| crystal | symmetry | system | functional | remark | computed band gap [eV] | observed |
|---|---|---|---|---|---|---|
| orthorhombic YInRu2O7 | #74 | - | HISS | not the ground state; doubtful | 2.08 | - |
| monoclinic Si2H2Cl4 | #14 | at 3 GPa | HISS | - | 6.26 | - |
| rhombohedral ordered CoPSe0.75S0.25 | #146 | +1% biaxial strain in the (11-20) plane | DFT (r2SCAN) | - | 1.03 | - |
| orthorhombic sulfur (S) | #63 | at 1.5 GPa | HSEsol | - | 1.69 | S (orthorhombic, Fddd) at ambient pressure: band gap = 2.6 eV |
| scheelite-type ScVO4 | I41/a | +0.5% biaxial strain in the (001) plane | DFT (PBEsol) | - | 2.37 | unstrained ScVO4 (I41/amd): optical gap = 3.49 eV (77 K, lowest band of the luminescence excitation spectrum) |
| ScInPbCl6 | P312 | on the lattice of ScInPbBr6 | DSH | - | 5.81 | - |
| TlAgPtF6 | P312 | - | TASK | - | 2.23 | - |
| ZnTiO3 | Pnma | - | DD-r2SCANH | - | 4.09 | ZnTiO3 (R-3): band gap = 3.1 eV |
| orthorhombic C4H4I2ZnN2 | #74 | - | sX-LDA | - | 2.43 | - |
| trigonal BiTeF | #156 | - | HSE06+D3 | - | 1.74 | - |
| monoclinic FeCoC | #10 | spins parallel | hybrid DFT (HSE06) | - | 0.00 | - |
| triclinic Si6H16O4P2 | #2 | - | r2SCAN+D3(BJ) | - | 3.87 | - |
| monoclinic ordered BeHg0.5Zn0.5Te0.5Se1.5 | #8 | -0.8% biaxial strain in the (001) plane | hybrid DFT (HSE06) | - | 1.49 | - |
| monoclinic Co2Ni3Pd3 | #10 | -1% uniaxial strain along [010] | DFT (r2SCAN) | - | 0.00 | - |
| hexagonal ordered Cs2Rb0.5K0.5Sb | #187 | - | SCAN0 | - | 1.31 | - |
| triclinic Pb5GeO8 | #2 | - | PBE0 | - | 4.02 | - |
| monoclinic TlCu3Se2 | #12 | - | GW (G0W0 from r2SCAN) | - | 0.35 | - |
| tetragonal FeTi2Si2 | #127 | +1.5% biaxial strain in the (100) plane | PBEsol+SOC | - | 0.00 | - |
| orthorhombic AgPS | #62 | - | hybrid DFT (HSE06) | - | 0.91 | - |
| rhombohedral HgBiAsSe | #160 | on the lattice of HgInAsSe | hybrid DFT (HSE06) | - | 0.00 | - |
| CuBiW2O8 | P1 | at 5 GPa | hybrid DFT (HSE06) | - | 1.86 | CuBiW2O8 (P1) at ambient pressure: band gap = 1.8 eV (powder, UV-visible absorption) |
| orthorhombic KAsNb2O6 | #38 | at 6 GPa | DFT (r2SCAN) | - | 0.00 | - |
| tetragonal neptunium (Np) | #129 | - | BEEF-vdW | - | 0.00 | band gap = 0 eV (β, metallic, no gap) |
| monoclinic ordered MgHfPt2Sb0.5As1.5 | #5 | -2.4% biaxial strain in the (001) plane, other dimensions held | revM06 | doubtful | 0.93 | - |